Computed values

When CoFe5O8 (P2221) is calculated with r2SCAN+U, the atomic volume is 10.7 Å3/atom.
We ran HSE06 on Rb2Ag2ZrS4 (C222) and found that its calculated energy band gap is 2.96 eV.
We ran HSE06 on trigonal BaCa₂N₂ (P-3m1) and found that its calculated minimum direct energy gap is 2.07 eV.
When orthorhombic CoCrH₂O₄ (Pmc2₁) is calculated with r2SCAN, the ΔEf is -1.56 eV/atom.
We ran PBEsol on ZrCuAl (Imma) and found that its density ρ is 6.34 g/cc and its electronic density of states at the Fermi level N(EF) is 0.93 per eV per atom.
When rhombohedral AsHf₂Te₂ (R-3m) is calculated with r2SCAN+rVV10, the density ρ is 8.85 g/cc, the decomposition energy ΔEd (compound minus competing phases) is -7 meV/atom, the crystal binding energy relative to isolated atoms is 5.35 eV/atom and the electronic density of states at the Fermi level N(EF) is 0.29 per eV per atom.
We ran r2SCAN+rVV10 on tetragonal Br₂K₄O (I4/mmm) and found that its density ρ is 2.60 g/cc, its decomposition energy ΔEd (compound minus competing phases) is 2 meV/atom and its crystal binding energy relative to isolated atoms is 3.01 eV/atom.
Experimentally, BaO (Fm-3m) has a density of 5.992 g/cm³. Experimentally, BaO (NaCl type, Fm-3m) has a smallest direct gap of 3.98 eV (single crystal, 2 K, direct gap at X point). We ran HSE06 on NiAs-type BaO and found that its calculated minimum direct energy gap is 3.84 eV, its density ρ is 6.23 g/cc and its decomposition energy ΔEd (compound minus competing phases) is 23 meV/atom.
In the lab, NiSi (Pnma) shows a band gap of 0 eV (a metal, no gap). When MnP-type NiSi (Pnma) is calculated with PBE, the calculated energy band gap is 0.00 eV.
When monoclinic AuHgIS (P2₁/m) is calculated with r2SCAN+D4, the atomic volume is 29.9 Å3/atom.
When hexagonal LuPPt (P-62m) is calculated with r2SCAN, the density ρ is 12.97 g/cc, the crystal binding energy relative to isolated atoms is 5.79 eV/atom and the electronic density of states at the Fermi level N(EF) is 0.08 per eV per atom.
When trigonal FeMnO₆Sb (P312) is calculated with r2SCAN+U, the magnetic moment is 0.00 μB per atom.
When hexagonal Al₃C₃U (P6₃/mmc) is calculated with r2SCAN (remark: the magnetic order is undecided), the magnetic moment is 0.00 μB per atom.
We ran r2SCAN on Cu3ScS3 (P-31m) and found that its atomic volume is 16.2 Å3/atom.
Measurements on Br2Cu (C2/m) find a formation enthalpy of -141.84 kJ/mol (298 K). We ran r2SCAN+D4 on monoclinic Br₂Cu (P2₁/c) and found that its ΔEf is -0.39 eV/atom.
We ran r2SCAN on monoclinic Cs₅N₃Se₂ (C2/c) and found that its atomic volume is 36.1 Å3/atom.